DFT results

At the HSE06 level, Na2CN2 (space group C2/m) (+2% biaxial strain in the (001) plane) shows a theoretical minimum direct band gap of 4.481 eV, a harmonic average of the effective mass of holes over crystal directions of 2.286 m₀, an E_strain of 2.637 meV per atom and an average in-plane stress (tensile positive) of 1.421 GPa.
At the WC level, RbPbCl3 (space group I4/mcm) shows a formation energy from the elements of -1.62 eV atom⁻¹.
According to HSE06, C4NV5 (space group R-3m) has a cell volume per atom of 8.6 Å3/atom.
At the rVV10 level, C6H14AuN4O12 (space group P-1) shows a formation energy from the elements of -0.80 eV atom⁻¹.
According to r2SCAN, GeNiRu2Si2 (space group P4/mmm) has a cell volume per atom of 12.3 Å3/atom.
At the LAK level, Al2Co2Pb (space group P-3m1) shows a density of electronic states g(E) within roughly 0.2 eV on either side of the Fermi level of 0.690 states/eV per atom.
At the PBEsol level, Ge4MgSr4Zn3 (space group C2/c) shows a longitudinal wave velocity of the polycrystalline aggregate of 4.387 km/s, a transverse acoustic velocity vT in polycrystalline form of 2.700 km/s and a θD from elastic constants of 305.9 K.
According to OFR2, Zr6GeSb (space group Pm-3) (on the lattice of Nb6GeSb) has a density of electronic states g(E) within roughly 0.2 eV on either side of the Fermi level of 1.074 states/eV per atom.
According to BLYP+U+D4, MgSe4Zn3 (space group Pm) has a total energy with respect to the Cm configuration with 42% unlike-atom pairs of -0.430 meV per atom.
At the SevenNet-l3i5 (machine-learned potential) level, InO7Ru2Y (space group Imma) (remark: not the ground state) shows an incompressibility of 168 GPa.
According to PBEsol, C4Hf2TaW (space group C2/m) has a ρ of 14.16 g/cm^3, a mean nearest-neighbor separation of 2.221 Å, a lattice parameter a of 10.57 Å, a b of 3.166 Å, a unit-cell edge length c of 5.480 Å and a conventional unit-cell parameter β of 99.91 °.
According to PET-MAD-S 1.6+D3(BJ) (machine-learned potential), F6Li8S (space group R-3) (remark: without LO-TO splitting) has a top zone-centre optical mode of 585 cm^-1.
According to HSE06, AlAuB4 (space group P6/mmm) (at 9 gigapascals) has a theoretical VBM–CBM gap of 0.00 eV.
At the LDA level, Cs2H2Te (space group C2/c) shows a theoretical minimum direct band gap of 2.692 eV.
According to rVV10, carbon disulfide (space group P42/mnm) (at 0.5 gigapascals) (remark: without LO-TO splitting) has a top zone-centre optical mode of 1477 cm^-1. Experimentally, CS2 (Cmce) at ambient pressure has a highest zone-centre phonon of 1530 cm⁻¹ (ATR infrared).
At the HSE06 level, BaF6Te (space group C2) shows a theoretical VBM–CBM gap of 5.96 eV.
At the rVV10 level, fcc argon (space group Fm-3m) (at 2 gigapascals) shows a cell volume per atom of 28.0 Å3/atom.
At the SevenNet-l3i5+D3(BJ) (machine-learned potential) level, ScSbSe3 (space group P21/m) shows a lowest zone-center optical phonon frequency (negative if imaginary) of 40.98 cm^-1.
According to PET-OMAD-S (machine-learned potential), Au4Zr (space group I4/m) has a cell volume per atom of 17.5 Å3/atom.
According to r2SCAN+D4, C6H8Cl6Cu2N4 (space group P-1) (-1.6% biaxial strain in the (001) plane) (remark: not the ground state) has a largest atomic spin magnetic moment of 0.582 Bohr magnetons.
At the PET-MAD-S 1.6 (machine-learned potential) level, orthorhombic cesium lead bromide (space group Pnma) ((010) plane strained biaxially by -0.5%) shows a cell volume per atom of 38.2 Å3/atom. Experimentally, unstrained CsPbBr3 (Pnma) has a volume of 39.66 Å³/atom (293 K, diffraction).
According to r2SCAN, AgAu4Sb (space group C2/m) has a formation energy from the elements of 0.04 eV atom⁻¹.
According to PBEsol+SOC, Al3CuMo2 (space group P4/mmm) has a density of electronic states g(E) within roughly 0.2 eV on either side of the Fermi level of 0.546 states/eV per atom.
At the MS-PBEl level, PdTa (space group P4/nmm) (-2% strain applied along the [100] axis) shows a cell volume per atom of 16.2 Å3/atom.